| formula | space group | case | method | remark | result | measured |
|---|---|---|---|---|---|---|
| WMoO6 | #7 | vanadium substituting for W, 1/4 substitution | DFT-PBEsol | doubtful | total spin moment per cell 0.371 μB; largest local magnetic moment (spin contribution) 0.034 μB | - |
| Fe4Co | #87 | (110) slab, 4.5 Å thin film | DFT-PBE | - | γ_surf 2.62 J m⁻² | - |
| delta-WN | - | S_N center, 1/18 substitution | DFT (LDA) | doubtful: it includes the strain energy of another functional's geometry | ΔE_sub 2.53 eV | - |
| chalcopyrite BeSiAs2 | I-42d | (110) surface, 15.1 Å film | DFT-PBEsol | - | γ_surf 1.00 J m⁻² | - |
| GeS | - | sheet | PBEsol+D3 | - | ionization potential (IP) 5.14 eV | - |
| AuCu5Sn6 | #164 | - | DFT-PBE | - | lattice parameter a 4.226 Å; c lattice constant 15.59 Å | - |
| TiTaSi4 | F222 | (110) surface, 6.2 Å film | DFT-PBEsol | - | mean distance to the closest neighbouring atom 2.441 Å; film thickness t from the outermost nuclear positions 5.548 Å; separation of the closest pair of atoms 2.374 Å | - |
| ω-Ti | - | - | DFT-r2SCAN | - | volume per atom 17.0 Å3/atom | Ti (P63/mmc): volume = 17.66 Å³/atom (diffraction) |
| PtPdGeSi | Pm | Ga substituting for Ge (site 2 of 2), 12.5% Ga | DFT-r2SCAN | - | lattice parameter a 5.671 Å; unit-cell parameter b 3.577 Å; c lattice constant 6.154 Å; mean dopant–neighbour distance over the 8 closest atoms 2.677 Å; change in cell volume per atom -0.299 % | - |
| TaNbW2S8 | P1 | - | PBE+D3(BJ) | - | formation energy referenced to the Cm phases of TaWS4 and NbWS4 -0.233 meV atom⁻¹ | - |
| In2PAs | #122 | neutral P_In center, 32-site supercell, all Δμ = 0 relative to the elemental phases | DFT-PBE | doubtful: it includes the strain energy of another functional's geometry | defect formation energy 1.98 eV | - |
| hcp Mg | P63/mmc | (0001) surface, 12.8 Å film | DFT-PBEsol | - | mean distance to the closest neighbouring atom 3.179 Å; film thickness t from the outermost nuclear positions 10.44 Å; separation of the closest pair of atoms 3.179 Å | - |